Calculated properties

orthorhombic ordered GaAs0.75P0.25 (#38)
functional: PBEsol
highest Γ-point phonon frequency of the simulation cell: 355.5 1/cm
mixing energy relative to GaAs and GaP in the P42/mnm structure: 5.590 meV/atom

triclinic CaGeTe2 (#1)
functional: HSE06
calculated energy gap: 1.28 eV

orthorhombic ClI2Li3 (#44), +0.75% (001) biaxial strain
functional: PBEsol
remark: without LO-TO splitting
ω_max(Γ): 358 1/cm

Al2BAs3 (I-4m2)
functional: r2SCAN
bulk modulus B0: 89 GPa

monoclinic BGaIn2P4 (#6)
functional: HSE06
volume: 20.2 Å^3/atom

trigonal BaO6RhSb (#149)
functional: HSE06
volume: 15.3 Å^3/atom

tetragonal CrW3Sb8 (chromium tungsten antimonide) (#89)
functional: HSE06
remark: not the ground state; doubtful
formation energy from the elements: 0.23 eV per atom

orthorhombic ordered Sc0.5Al0.5N (#31)
functional: HSE06
calculated direct gap Eg,dir: 3.820 eV

CaO (P63/mmc)
functional: optB88-vdW
volume: 13.9 Å^3/atom
measured: CaO (Fm-3m): volume = 13.97 Å³/atom (293 K, diffraction)

triclinic Cd2Mg3ZnTe6 (cadmium magnesium zinc telluride) (#1)
functional: PET-OMat-S (machine-learned potential)
bulk modulus B0: 35 GPa

cubic Zn-Pd-In compound ZnPd2In (#225)
functional: HSE06
minimum optical phonon frequency ω_min at the Γ point (imaginary modes negative): 111.4 1/cm

monoclinic Ba4Cl4ISb (#8), +1% axial strain in the [010] direction
functional: r2SCAN
εs: 9.4

orthorhombic In4OSTe4 (#44)
functional: r2SCAN
remark: doubtful: the cell and its end members may not have kept one structure
mixing energy relative to In2STe2 and In2OTe2 in the I41md structure: 0.812 meV/atom

Zn4SSe2Te (Pmm2)
functional: r2SCAN
remark: without LO-TO splitting
ω_max(Γ): 288 1/cm

orthorhombic Ga2S3 (gallium sulfide) (#44)
functional: r2SCAN
lattice constant a: 3.674 Å
unit cell dimension b: 11.13 Å
cell parameter along the c axis: 5.348 Å
ρ_calc: 3.579 g/cc
average nearest-neighbor distance ⟨dNN⟩: 2.249 Å
measured: Ga2S3 (Cc): density = 3.65 g/cm³ (298 K)

PdNiSn4 (P4/mmm), at 6 GPa
functional: r2SCAN
relative change in volume ΔV/V0: -5.654 %

tetragonal Co-Ni compound CoNi2 (#139), +0.5% (001) biaxial strain
functional: r2SCAN
volume: 10.6 Å^3/atom

trigonal PbHgS2 (lead mercury sulfide) (#156)
functional: HSE06
ρ_calc: 6.434 g/cc
average nearest-neighbor distance ⟨dNN⟩: 2.641 Å
lattice constant a: 4.222 Å
cell parameter along the c axis: 23.67 Å
mean bond length between the Pb site and its 4 nearest neighbours: 2.870 Å

monoclinic AtSY (#11), in the BiSAt lattice
functional: HSE06
calculated direct gap Eg,dir: 3.946 eV

chalcopyrite CuGaS2, -1% axial strain in the [110] direction
functional: LDA
total energy per atom referenced to zero strain: 0.644 meV/atom
longitudinal stress in uniaxial tension (+) or compression (−): -1.129 GPa

monoclinic ordered In0.25Al0.75Sb0.5As0.5 (#8), -0.8% (010) biaxial strain
functional: PET-MAD-S 1.6+D3(BJ) (machine-learned potential)
total energy per atom referenced to zero strain: 1.201 meV/atom
average in-plane stress (tensile positive): -0.911 GPa

monoclinic GaInN4SnZn (#6)
functional: vdW-DF2
volume: 14.9 Å^3/atom

MnGaGe (P4/nmm), -1.2% biaxial strain in the (100) plane
functional: PET-OMat-S (machine-learned potential)
remark: without LO-TO splitting
ω_max(Γ): 270 1/cm

orthorhombic Sc-Pd-Ag compound Sc4PdAg (#65)
functional: r2SCAN
calculated energy gap: 0.00 eV